GGA-PBEsol run on HfTiW2Mo2 [Imm2], +2% biaxial strain in the (001) plane, other dimensions held finished: computed band gap = 0.00 eV
PET-OMat-S (machine-learned potential) run on TiMoN2 [P3m1] finished: shear modulus (Hill average) = 17.86 GPa, Young's modulus (Hill average) = 52.14 GPa, elastic constant C11 = 245.7 GPa, elastic constant C12 = 160.9 GPa, elastic constant C13 = 199.8 GPa, elastic constant C33 = 415.9 GPa
AM05 run on ZnPbSSe [#160] finished: volume = 22.2 Å³/atom
GGA-PBEsol run on AgAu3 [#221], lattice fixed to that of CuAu3 finished: mean distance to the nearest neighbour = 2.810 Å, mean distance from the Ag site to its 12 nearest neighbours = 2.810 Å
GGA-PBE run on tungsten trioxide [#113], (001) in-plane biaxial strain of +1.2% finished: volume = 14.4 Å³/atom [experiment: unstrained WO3 (P21/c): volume 13.22 Å³/atom (diffraction)]
HSEsol run on grattarolaite (Fe3PO7) [#160] (remark: not the ground state) finished: largest spin moment on one atom = 3.946 μB [experiment: ordered moment 4.3 μB (rhombohedral, non-centrosymmetric, powder, for Fe)]
GGA-PBEsol run on WRuO4 [P-421m] (remark: doubtful: the gap is so narrow that the bands may be crossed or inverted) finished: computed band gap = 0.06 eV
CHGNet 0.3.0+D3(BJ) (machine-learned potential) run on GaAl2N3 [#156] finished: volume = 10.8 Å³/atom